First-principles data

copper hafnium arsenide (Cu2HfAs2) (P-3m1) by DFT-HSE06 (remark: without LO-TO splitting) => ω_max(Γ) 221 1/cm
Ga3AlN3Sb (Cm), +2.4% (001) biaxial strain by DFT-PBEsol (remark: without LO-TO splitting) => ω_max(Γ) 600 1/cm
B1 CdO, +1.2% (001) biaxial strain by DFT-HSE06 (remark: without LO-TO splitting) => ω_max(Γ) 285 1/cm; vs measured: unstrained CdO (rocksalt, Fm-3m): highest zone-centre phonon 262 cm⁻¹ (infrared measurements)
CrC (Fm-3m), +0.8% biaxial strain in the (110) plane by SOGGA (remark: without LO-TO splitting) => ω_max(Γ) 504 1/cm
intermetallic Ca2MgPd2 (Immm) by DFT-PBEsol (remark: without LO-TO splitting) => ω_max(Γ) 289 1/cm
magnesium mercury zinc oxide (Mg2HgZn2O5) (R3m) by DFT-PBEsol (remark: without LO-TO splitting) => ω_max(Γ) 594 1/cm
intermetallic Hf2ZrRh (P4/mmm), -1.6% [110] uniaxial strain by PET-MAD-S 1.6 (machine-learned potential) (remark: without LO-TO splitting) => ω_max(Γ) 156 1/cm
Ba2LuAsO6 (Fm-3m) by SevenNet-l3i5+D3(BJ) (machine-learned potential) (remark: without LO-TO splitting) => ω_max(Γ) 721 1/cm
SnGe4 (R3m), +1.6% uniaxial strain along [0001], other dimensions held by DFT-PBEsol (remark: without LO-TO splitting) => ω_max(Γ) 266 1/cm
wurtzite BP, [11-20] axis strained by +1.6%, remaining dimensions unchanged by PET-OMat-S (machine-learned potential) (remark: without LO-TO splitting) => ω_max(Γ) 789 1/cm; vs measured: unstrained BP (zinc blende, F-43m): highest zone-centre phonon 794 cm⁻¹ (300 K, Raman scattering)
BeCu2SiS4 (I-42m), +3% biaxial strain in the (100) plane, other dimensions held by DFT-r2SCAN (remark: without LO-TO splitting) => ω_max(Γ) 539 1/cm
Cs5AuO2Te (P4/mmm) by DFT-r2SCAN (remark: without LO-TO splitting) => ω_max(Γ) 570 1/cm
Mg2SiGeAs4 (I-4) by DFT-PBEsol (remark: without LO-TO splitting) => ω_max(Γ) 381 1/cm
intermetallic HfTiCu4In2 (P4/mmm) by DFT-HSE06 (remark: without LO-TO splitting) => ω_max(Γ) 233 1/cm
intermetallic CaMg2Ag4 (I4/mmm) by PET-OMAD-S (machine-learned potential) (remark: without LO-TO splitting) => ω_max(Γ) 367 1/cm
ZnHg4STe4 (Imm2) by DFT-r2SCAN (remark: without LO-TO splitting) => ω_max(Γ) 223 1/cm
ordered Cd0.25Zn0.75Se (R3m), +2.4% (11-20) biaxial strain by BLYP (remark: without LO-TO splitting) => ω_max(Γ) 217 1/cm
intermetallic HfZrLiAg (P4mm) by DFT-PBEsol (remark: without LO-TO splitting) => ω_max(Γ) 360 1/cm
scandium tin selenide (Sc2SnSe) (R-3m) by PET-OMat-S (machine-learned potential) (remark: without LO-TO splitting) => ω_max(Γ) 262 1/cm
barium tin nitride (BaSnN) (P42/mmc) by MACE-MPA-0 (machine-learned potential) (remark: without LO-TO splitting) => ω_max(Γ) 433 1/cm
intermetallic MgAu2ZnAl (P3m1) by DFT-HSE06 (remark: without LO-TO splitting) => ω_max(Γ) 307 1/cm
manganese boride (Mn2B) (I4/mcm), constrained to the Co2B lattice by CHGNet 0.3.0 (machine-learned potential) (remark: without LO-TO splitting) => ω_max(Γ) 477 1/cm
ZrP2O6F2 (P-3m1), +3% biaxial strain in the (0001) plane by SevenNet-0+D3(BJ) (machine-learned potential) (remark: without LO-TO splitting) => ω_max(Γ) 1054 1/cm
CrSi2-type TaGe2, under an applied pressure of 20 GPa by PET-OMAD-S (machine-learned potential) (remark: without LO-TO splitting) => ω_max(Γ) 289 1/cm